Simulation summary

[DFT-r2SCAN] Al2 Ti3 [No. 139]: formation energy = -0.4 eV atom⁻¹
[DFT-r2SCAN] Cr1 Mg1 O4 [No. 63], (112) surface plane, no spin: E_surf = 0.6 J/m²
[Boltzmann equation in r2SCAN+rVV10] ordered Cd0.5Zn0.5Te [No. 115]: r2SCAN Boltzmann-transport lattice thermal conductivity anisotropy (highest/lowest direction) at 300 K = 1.16, worst-direction phonon thermal conductivity kph at 300 K (Boltzmann transport, r2SCAN) = 5.11 W m-1 K-1, mean relative phonon linewidth at 300 K (dispersion-corrected r2SCAN) = 1.5 %, isotropic average of the lattice thermal conductivity tensor at 300 K (Boltzmann transport, r2SCAN meta-GGA) = 5.66 W m-1 K-1; vs lab value: Cd0.5Zn0.5Te (alloy, F-43m): thermal conductivity 2.473 W/(m K) (295 K, photopyroelectric diffusivity and effusivity)
[r2SCAN+rVV10] Sb3 Te6 Tl2 [No. 166]: ωp,a = 2.49 eV, unscreened plasma frequency along b = 2.49 eV, plasma frequency for light polarized along c = 2.04 eV, highest Drude plasma frequency along any direction = 2.49 eV
[r2SCANh] Li2 O11 Ta4 [No. 167] (remark: without LO-TO splitting): maximum zone-center phonon frequency (no LO-TO splitting) = 910 cm^-1
[r2SCAN+rVV10, from the optical spectrum] BiSc4Te3 [I4/mmm]: ħω_p (Drude) = 4.17 eV
[Ziman's formula (on r2SCAN's electron-phonon coupling, with PBEsol's spin-orbit correction)] In1 Pt2 Y1 [No. 194]: temperature coefficient of the phonon-limited resistivity at 300 K (r2SCAN, with any spin-orbit correction) = 0.347 % per K
[DFT-r2SCAN] Na7 O26 Ti13 [No. 2]: formation energy = -3.0 eV atom⁻¹
[DFT-r2SCAN] C1 Ta1 V2 [No. 12]: B0 = 214 GPa
[r2SCAN+rVV10] Sc2ZrN3 [Immm]: width of the transparency window above the lowest plasmon = 0.61 eV, hyperbolic bandwidth = 0.00 eV, chroma = 60, L* = 38, CIELAB red–green component = 56, b* = -19
[DFT-r2SCAN] Nb3Mo3Al2 [R32]: rigidity modulus = 92 GPa, elastic modulus (E) = 240 GPa
[DFT-r2SCAN] O1 Ru1 Zr6 [No. 148]: a* minus b* in the CIE L*a*b* colour space = -1.9
[DFT-PBEsol] Cr5S8 [C2/m], compare: elements: PBEsol equilibrium volume = 15.92 A^3/atom, PBEsol formation enthalpy ΔHf at 0 K = -0.707 eV atom⁻¹, highest PBEsol on-site magnetic moment = 2.31 Bohr magnetons
[DFT-r2SCAN] Cl6 Fe2 Tl1 [No. 162], (10-10) surface plane: E_surf = 0.1 J/m²
[strained cells' stresses (r2SCAN)] Ga4GeSb2Se [I-4], temperature: 600, bands: hse06, carriers: electrons, doping: 19: P-wave modulus (AMSET input) = 102 GPa
[DFT-HSE06] BaTiSi3O9 [P-6c2]: calculated energy gap = 5.0 eV
[G0W0 from r2SCAN] ZrAuGa [P-6m2]: τe at 2 eV (G₀W₀) = 6.2 fs, mean free path for inelastic scattering of 2 eV electrons at the G0W0 level = 1.7 nm, mean free path for inelastic scattering of 5 eV electrons at the G0W0 level = 0.7 nm, quasihole lifetime at 2 eV from one-shot GW = 7.4 fs, hole IMFP at 2 eV (G0W0) = 3.3 nm
[DFT-HSE06] Ag2CdGeTe4 [I-4]: calculated energy gap = 0.8 eV
[HSEsol] Se2 Te1 Zn3 [No. 9]: calculated energy gap = 2.2 eV
[DFT-r2SCAN] Y3GaO6 [Cmc21], (221) surface (remark: may be polar): E_surf = 1.3 J/m²
[r2SCAN+U] Mg4 Mn1 O8 Ti1 [No. 10]: magnetic moment = 0.0 μB/atom
[Meep, on r2SCAN with the gap of HSE06] In1 Na1 O6 Si2 [No. 15]: efficiency of one zone of a flat lens at a wavelength of 633 nm = 11.5 %
[r2SCANh] rh-In2O3: magnetic moment = 0.0 μB/atom
[r2SCAN's bands fitted to HSE06's (with spin-orbit coupling)] orthorhombic perovskite SrZrO3 [No. 62]: HSE06+SOC band gap of the bands used = 5.30 eV
[DFT-r2SCAN] Ba1 Mg2 O3 [No. 71]: density = 4.90 g/cm³, energy above the lowest-energy combination of other phases = 46 meV atom⁻¹, atomisation energy per atom = 5.19 eV atom⁻¹
[QSGW] Ag1 Ga1 Se4 Zn2 [No. 121]: smallest direct gap from quasiparticle self-consistent GW = 2.56 eV
[HSE06, on the structure from r2SCAN, of the electrons alone, at long wavelengths] tetragonal BaMoO4: refractive index n (HSE06) = 1.807, Δn (HSE06) = 0.007
[G0W0 from r2SCAN, with spin-orbit coupling where it matters, at 300 K] Ga2 Ge1 Se1 [No. 122]: p-type DOS effective mass md* at the G₀W₀ level = 0.89 m₀
[DFT-r2SCAN] Cu2MnAl Heusler alloy: B0 = 131 GPa; vs lab value: bulk modulus 109.9 GPa (300 K, from the elastic constants measured by Michelutti et al.)
[Boltzmann transport at a constant relaxation time (r2SCAN's bands fitted to HSE06's, with spin-orbit coupling)] beta-GaS [No. 194], temperature: 600, bands: hse06, doping: 19: Seebeck coefficient at 600 K and a hole concentration of 10¹⁹ cm⁻³ in the constant relaxation time approximation = 370 μV/K, conductivity effective mass m*c for 10¹⁹ cm⁻³ p-type doping at 600 K = 0.56 m₀, p-type complexity factor Nv*K* at 600 K and p = 10¹⁹ cm⁻³ = 2.0, p-type PF_max (600 K, τ = 10 fs) = 16.0 μW/(cm K²), peak thermoelectric power factor (PF) for holes along the most favourable axis at 600 K with a constant relaxation time of 10 fs = 35.3 μW/(cm K²), p-type power factor anisotropy at 600 K (best-axis peak over worst-axis value at the same doping) = 5.6
[DFT-PBEsol] Sc4Zn [C2/m], (20-1) surface: vacuum work function = 3.4 eV
[HSE06+D3] 3R-ZrCl2 [No. 160]: formation energy = -1.9 eV atom⁻¹; vs lab value: ZrCl2 (phase not stated): formation enthalpy -502 kJ/mol, or -1.734 eV/atom (298.15 K)